Computed values

tetragonal Al1 O4 P1 (No. 82) | GGA-PBE | energy relative to the P3121 phase: -8.90 meV per atom
hexagonal Si1 Ta1 (No. 194), under 1.5 GPa | GGA-PBEsol (remark: doubtful) | mean carrier speed at the Fermi energy: 3.900 10⁵ m/s
hexagonal In1 N1 Ti2 (No. 194), under 6 GPa | GGA-PBEsol | volume per atom: 13.5 Å³ per atom
hexagonal Re1 S4 Ti1 (No. 187) | r²SCAN+rVV10 | D(E) averaged from about 0.2 eV below to about 0.2 eV above EF: 0.739 states/eV per atom
monoclinic As1 P1 S6 V2 (No. 8) | r²SCAN (remark: doubtful: it includes the strain energy of another functional's geometry) | formation enthalpy: -0.66 eV per atom
bcc Fe (No. 229) | GGA-PBE | volume per atom: 11.4 Å³ per atom [observed: volume 11.77 Å³/atom (300 K, diffraction)]
NaCl-type LaSb, (001) plane strained biaxially by +1.5% | GGA-PBEsol | calculated band gap: 0.00 eV [observed: unstrained LaSb (NaCl type, Fm-3m): band gap 0 eV (a metal, no gap)]
TiIrO4 (Cmmm), +1.8% shear strain between [010] and [100] | RPBE | calculated band gap: 0.00 eV